Simulation summary

Within r²SCAN, alpha-B (space group R-3m) (+2.4% biaxial strain in the (0001) plane, other dimensions held) is found to have a theoretical lowest direct bandgap of 2.546 eV. Measurements on B (amorphous) find a smallest direct gap of 2.08 eV (298 K, onset of direct absorption, tentative assignment, 0.37 um film, optical absorption). rhombohedral Al4C3 (+0.75% biaxial strain parallel to (11-20)) was studied in DD-r²SCANH, where its theoretical lowest direct bandgap equals 3.105 eV. Within PBEsol0, SnPbGe3Si3 (space group Pm, monoclinic) is found to have a theoretical lowest direct bandgap of 1.009 eV. SiCN2 (space group Pmn21, orthorhombic) (+2% biaxial strain parallel to (001)) was studied in r²SCAN+D3(BJ)-ATM, where its theoretical lowest direct bandgap equals 2.295 eV. Br2ICl (space group C2/m, monoclinic) (-3% biaxial strain parallel to (001)) was studied in LDA, where its theoretical lowest direct bandgap equals 1.141 eV. Within HSE, Ba2In2O5 (space group P4/mmm, tetragonal) (lattice fixed to that of Ba2Sc2O5) is found to have a theoretical lowest direct bandgap of 2.543 eV. In experiments on Ba2In2O5 (Ima2), the optical gap is 2.94 eV (at an unstated temperature, by diffuse reflectance spectroscopy, on a polycrystal). Cd2Mg2S3Se (space group Pmm2, orthorhombic) was studied in WC, where its theoretical lowest direct bandgap equals 1.865 eV. Al7PAs6 (space group R3m, rhombohedral) was studied in HISS, where its theoretical lowest direct bandgap equals 3.260 eV. Hg2Mg4SeTe5 (space group P3m1, trigonal) (+1.6% [11-20] uniaxial strain, lateral dimensions fixed) was studied in evGW@r²SCAN, where its theoretical lowest direct bandgap equals 0.810 eV. Within evGW0@r²SCAN, InGa2AlSb4 (space group P3m1, trigonal) is found to have a theoretical lowest direct bandgap of 0.733 eV. Within GGA-PBEsol, GeSiO4 (space group I-4, tetragonal) (lattice fixed to that of SnSiO4) is found to have a theoretical lowest direct bandgap of 4.312 eV. tetragonal zircon BiVO4 (space group I41/amd, tetragonal) was studied in DD-PBE0, where its theoretical lowest direct bandgap equals 3.828 eV. LiSc2NbO6 (space group R3) (+1.5% biaxial strain in the (0001) plane) was studied in PBEsol0+SOC, where its theoretical lowest direct bandgap equals 6.244 eV, its E(ε) − E(0) equals 5.286 meV atom⁻¹ and its mean in-plane stress σ_∥ (positive = tensile) equals 4.949 GPa. ScInAl2N4 (space group Cm, monoclinic) was studied in HSE, where its theoretical lowest direct bandgap equals 3.427 eV. Tl2ICl (space group Amm2, orthorhombic) was studied in r²SCAN+rVV10, where its theoretical lowest direct bandgap equals 2.134 eV. monoclinic HfO2 (P = 4 GPa) was studied in RS-DDH, where its theoretical lowest direct bandgap equals 6.278 eV. Experiment gives HfO2 (monoclinic, P21/c) at ambient pressure a smallest direct gap of 5.61 eV (powder, 300 K, diffuse reflectance).